DFT results

TaRuIrCo (space group Pmmm, #47) was studied in DFT (PBE), where its electronic DOS in a window of about ±0.2 eV centered on the Fermi energy equals 0.806 states/eV per atom and its Fermi velocity averaged over the Fermi surface equals 4.034 10⁵ m/s.
Within r2SCAN meta-GGA, NbWAl6 (space group P4/mmm, #123) is found to have an electronic DOS in a window of about ±0.2 eV centered on the Fermi energy of 0.389 states/eV per atom.
Within DFT (PBEsol), CaMnBi2 (space group P4/nmm, #129) ((110) biaxial strain, ε = -3%) is found to have an electronic DOS in a window of about ±0.2 eV centered on the Fermi energy of 0.401 states/eV per atom, a largest local spin magnetic moment μ_spin of 3.549 μ_B, a strain energy Es of 15.78 meV/atom and a direction-averaged in-plane stress σip (positive for tension) of -3.116 GPa. When unstrained CaMnBi2 (P4/nmm) is measured, the ordered moment is 3.73 μB (for Mn, 10 K, neutron powder diffraction).
Within vdW-DF-cx, GeSi3C3Sn (space group R3m, #160) is found to have an electronic DOS in a window of about ±0.2 eV centered on the Fermi energy of 0.249 states/eV per atom.
WNbVSi6 (space group P2, #3) was studied in r2SCAN meta-GGA (remark: doubtful: the k-mesh, or the interpolation on it, may be too coarse), where its electronic DOS in a window of about ±0.2 eV centered on the Fermi energy equals 0.345 states/eV per atom.
HfTiGe2Si2 (space group F222, #22) (-3% [100] uniaxial strain) was studied in DFT (PBE), where its electronic DOS in a window of about ±0.2 eV centered on the Fermi energy equals 0.350 states/eV per atom.
Within PBE+D3(BJ), HfTe2 (space group P-3m1, #164) (-1.2% [0001] uniaxial strain) is found to have an electronic DOS in a window of about ±0.2 eV centered on the Fermi energy of 0.294 states/eV per atom, a Fermi velocity averaged over the Fermi surface of 5.100 10⁵ m/s, a strain energy Es of 0.747 meV/atom and a uniaxial stress (tension positive) of -0.694 GPa.
Within DFT (PBE), Mo4PtNi3 (space group P4/mmm, #123) is found to have an electronic DOS in a window of about ±0.2 eV centered on the Fermi energy of 0.900 states/eV per atom.
hcp Rh (space group P63/mmc, #194) (+0.8% [11-20] uniaxial strain) was studied in SCAN, where its electronic DOS in a window of about ±0.2 eV centered on the Fermi energy equals 1.651 states/eV per atom.
B2 CoGa (space group Pm-3m, #221) (-1.6% [111] uniaxial strain) was studied in WC, where its electronic DOS in a window of about ±0.2 eV centered on the Fermi energy equals 0.622 states/eV per atom and its Fermi velocity averaged over the Fermi surface equals 2.528 10⁵ m/s.
FeSn2 (space group P4/mmm, #123) was studied in RPBE, where its electronic DOS in a window of about ±0.2 eV centered on the Fermi energy equals 0.566 states/eV per atom, its Fermi velocity averaged over the Fermi surface equals 3.429 10⁵ m/s, its spin polarisation of the electronic states near the Fermi level equals -37.93 % and its largest local spin magnetic moment μ_spin equals 1.901 μ_B. When FeSn2 (tetragonal, I4/mcm) is measured, the ordered moment is 1.6 μB (for Fe, neutron diffraction).
Within DFT (PBE), Mn6IrNiN2 (space group P4/mmm, #123) (at p = 10 GPa) is found to have an electronic DOS in a window of about ±0.2 eV centered on the Fermi energy of 1.101 states/eV per atom.
Within r2SCAN+rVV10, Hg6Sb3As (space group R-3m, #166) (constrained to the Cd6Sb3As lattice) (remark: doubtful) is found to have an electronic DOS in a window of about ±0.2 eV centered on the Fermi energy of 0.397 states/eV per atom.
Within PW91, ZrMoN2 (space group P-6m2, #187) is found to have an electronic DOS in a window of about ±0.2 eV centered on the Fermi energy of 0.268 states/eV per atom and a Fermi velocity averaged over the Fermi surface of 2.346 10⁵ m/s.
Within DFT (PBE), PtTe2 (space group P-3m1, #164) is found to have an electronic DOS in a window of about ±0.2 eV centered on the Fermi energy of 0.413 states/eV per atom and a Fermi velocity averaged over the Fermi surface of 5.264 10⁵ m/s.
Within PBE+D3(BJ), GeBi2I2 (space group R-3m) (-2.4% biaxial strain in the (0001) plane) (remark: doubtful) is found to have an electronic DOS in a window of about ±0.2 eV centered on the Fermi energy of 0.028 states/eV per atom.
Ti2TaCo3Ge3 (space group Amm2, #38) was studied in DFT (PBE), where its electronic DOS in a window of about ±0.2 eV centered on the Fermi energy equals 0.758 states/eV per atom, its spin polarisation of the electronic states near the Fermi level equals 4.36 % and its largest local spin magnetic moment μ_spin equals 0.534 μ_B.
Cu3PSb (space group Pmm2, #25) (constrained to the Cu3PAs lattice) was studied in DFT (PBEsol), where its electronic DOS in a window of about ±0.2 eV centered on the Fermi energy equals 0.439 states/eV per atom.
Within SCAN, Ag2CuSn (space group P3m1, #156) (remark: doubtful) is found to have an electronic DOS in a window of about ±0.2 eV centered on the Fermi energy of 0.303 states/eV per atom.
LiIn3 (space group Pm-3m, #221) was studied in DFT (PBE) (remark: doubtful), where its electronic DOS in a window of about ±0.2 eV centered on the Fermi energy equals 0.487 states/eV per atom and its Fermi velocity averaged over the Fermi surface equals 10.09 10⁵ m/s.
BaSnSO6 (space group F-43m) was studied in DFT (PBEsol) (remark: doubtful), where its electronic DOS in a window of about ±0.2 eV centered on the Fermi energy equals 0.276 states/eV per atom.
TiW4Ru5 (space group P4/mmm, #123) ((001) biaxial strain, ε = +0.8%) was studied in DFT (PBEsol), where its electronic DOS in a window of about ±0.2 eV centered on the Fermi energy equals 0.842 states/eV per atom, its strain energy Es equals 2.214 meV/atom and its direction-averaged in-plane stress σip (positive for tension) equals 3.329 GPa.
Within DFT (PBE), a two-dimensional (2D) nanosheet of VMoSeTe3 is found to have an electronic DOS in a window of about ±0.2 eV centered on the Fermi energy of 0.473 states/eV per atom, a spin polarisation of the electronic states near the Fermi level of -33.72 % and a largest local spin magnetic moment μ_spin of 0.764 μ_B.
Within r2SCAN meta-GGA, isoferroplatinum (Pt3Fe) (remark: not the ground state) is found to have an electronic DOS in a window of about ±0.2 eV centered on the Fermi energy of 0.763 states/eV per atom, a Fermi velocity averaged over the Fermi surface of 4.085 10⁵ m/s, a spin polarisation of the electronic states near the Fermi level of -22.09 % and a largest local spin magnetic moment μ_spin of 3.525 μ_B. Experiment gives Pt3Fe (Pm-3m) an ordered moment of 3.3 μB (for Fe, neutron diffraction).
rock-salt CdO was studied in DFT (PBEsol), where its electronic DOS in a window of about ±0.2 eV centered on the Fermi energy equals 0.230 states/eV per atom and its Fermi velocity averaged over the Fermi surface equals 2.398 10⁵ m/s.
Pd2GeSi (space group Pmc21, #26) ((001) biaxial strain, ε = -1.5%) was studied in DFT (PBEsol), where its electronic DOS in a window of about ±0.2 eV centered on the Fermi energy equals 0.241 states/eV per atom, its strain energy Es equals 4.826 meV/atom and its direction-averaged in-plane stress σip (positive for tension) equals -3.027 GPa.
Ti6BC3 (space group Amm2, #38) (constrained to the Mo6BC3 lattice) was studied in DFT (PBEsol), where its electronic DOS in a window of about ±0.2 eV centered on the Fermi energy equals 0.712 states/eV per atom.
Within PBE+D3(BJ), In4PAsSb2 (space group Cm, #8) ((001) biaxial strain, ε = +1%) (remark: doubtful) is found to have an electronic DOS in a window of about ±0.2 eV centered on the Fermi energy of 0.035 states/eV per atom.
AlB2-type HfB2 (space group P6/mmm) (+1.6% uniaxial strain along [0001], other dimensions held) was studied in SCAN, where its electronic DOS in a window of about ±0.2 eV centered on the Fermi energy equals 0.097 states/eV per atom, its strain energy Es equals 3.083 meV/atom and its uniaxial stress (tension positive) equals 7.196 GPa.
Within r2SCAN+rVV10, SnGeO2S2 (space group Cmmm) (at 12 GPa) (remark: doubtful) is found to have an electronic DOS in a window of about ±0.2 eV centered on the Fermi energy of 0.041 states/eV per atom.
Mo6SiAs (space group Pm-3, #200) was studied in WC, where its electronic DOS in a window of about ±0.2 eV centered on the Fermi energy equals 0.511 states/eV per atom.
Pd3Pt5 (space group I4/mmm) was studied in DFT (PBE), where its electronic DOS in a window of about ±0.2 eV centered on the Fermi energy equals 1.897 states/eV per atom.